DFT results

Q: What does r2SCAN+rVV10 give for Hf2 In1 S6 Zr1 (P-31m)?
A: The formation energy is -1.6 eV per atom.

Task: estimate the DFT-r2SCAN result for LaTaO4 (I41/a).
Answer: volume 14 Å³ per atom
Experimentally, LaTaO4 (Cmc21) has a volume of 13.61 Å³/atom (diffraction).

Task: estimate the r2SCAN+rVV10 result for Mo2 O8 Sm1 Tl1 (Pbcn).
Answer: bulk modulus 43 GPa

Q: What does DFT-r2SCAN give for As3 F1 O12 Sr5 (P63/m)?
A: The formation energy is -2.7 eV per atom.

Q: What does DFT-r2SCAN give for Sc4SbO4(AsO4)3 (P-4m2)?
A: The shear modulus is 69 GPa and the Young's modulus is 180 GPa.

Task: estimate the DFT-r2SCAN result for Eu2 O24 Sr21 (P2/m).
Answer: volume 17 Å³ per atom

Task: estimate the DFT-r2SCAN result for Ni4 Pt2 W3 (Immm).
Answer: calculated band gap 0.0 eV

Task: estimate the DFT (LDA) result for Au17 B6 Pt27 Ta1 (P3m1).
Answer: density 19.77 g/cm³, energy above competing phases 69 meV/atom and states at Fermi level 0.44 per eV per atom